La7Ta3W4O30 (R3) | hybrid DFT (HSE06) | calculated min. direct gap 5.01 eV | calculated E$_g$ (with SOC) 4.91 eV | ρ$_{calc}$ 7.77 g/cm³ | signed distance to the hull of all other phases (positive above) 11 meV per atom
alpha-PbO2-type SnO$_2$ | r2SCANh | E$_{form}$ -1.8 eV per atom [measured: SnO2 (P42/mnm): formation enthalpy = -577.6 kJ/mol (298 K)]
Y$_4$Ni$_4$Ga (C2/m, #12), neutral vacancy on the Y sublattice (V$_\text{Y}$) | DFT (r2SCAN) | change in net magnetic moment per vacancy 0.00 Bohr magnetons
full-Heusler LiIrGa$_2$ | r2SCAN+rVV10 | incompressibility 147 GPa
PbBiO(AsO$_4$) (P$\bar{1}$, #2) | the study of doping limits (r2SCAN, against HSE06's band edges) | E$_C$ − E$_F$ at the n-type doping limit 1.39 eV | p-type Fermi level limit above E$_v$ 1.75 eV
CaY$_2$Te$_4$ (P2/m, #10) | the study of doping limits (r2SCAN, against HSE06's band edges) | E$_C$ − E$_F$ at the n-type doping limit -0.467 eV | p-type Fermi level limit above E$_v$ 0.35 eV
Hf$_8$C$_4$N (R$\bar{3}$m, #166), interstitial Cl (Cl$_\text{i}$) | DFT (r2SCAN) | binding energy of a single interstitial Cl atom 1.38 eV | effective volume of one added chlorine atom 12.6 Å³ | ΔM$_{tot}$ of the cell on adding one Cl atom 0.00 Bohr magnetons
Ba$_3$In$_2$O$_6$ (I4/mmm, #139) | G0W0 with spin-orbit coupling | calculated band-gap energy 2.5 eV [measured: band gap = 2.8 eV (tetragonal, powder)]
Sr$_4$Nb$_5$O$_{15}$ (C2/m, #12) | DFT (r2SCAN) | ρ$_{calc}$ 5.45 g/cm³ | signed distance to the hull of all other phases (positive above) 1 meV per atom | cohesive energy 6.52 eV per atom | N(E$_F$) 0.21 per eV per atom
CaPtSn (Pnma) | DFT (r2SCAN) | ρ$_{calc}$ 8.75 g/cm³ | signed distance to the hull of all other phases (positive above) -81 meV per atom | cohesive energy 4.68 eV per atom | N(E$_F$) 0.38 per eV per atom
PbO$_2$(101) surface (Pnma, #62) | DFT (r2SCAN) | surface energy 0.5 J m-2
beta-SnS (Cmcm), As on Sn's site | a hydrogen-like model (on r2SCAN+rVV10's band mass) (remark: a hydrogen-like estimate) | E$_C$ − E$_D$ (HSE06) 0.00 eV | deepest defect level from the nearest band edge (HSE06) 0.00 eV
Heusler Ni$_2$TiGa (Fm$\bar{3}$m, #225) | DFT-PBEsol | calculated band-gap energy 0.0 eV
Cs3LaF6 (P21/c) | DFT (r2SCAN) | ρ$_{calc}$ 4.26 g/cm³ | signed distance to the hull of all other phases (positive above) 24 meV per atom | cohesive energy 4.63 eV per atom
Hf$_3$SnO$_8$ (P2, #3) | DFT (r2SCAN) | ρ$_{calc}$ 8.90 g/cm³ | signed distance to the hull of all other phases (positive above) 34 meV per atom | cohesive energy 7.04 eV per atom
PbZr2TiO8 (P2), (11-1) surface | DFT (r2SCAN) (remark: with the H2O split) | ΔE$_{ads}$(H$_2$O) at a metal/metalloid cation site -1.68 eV | ΔΔE_ads(H$_2$O − NH$_3$) at a metal/metalloid ion site -0.19 eV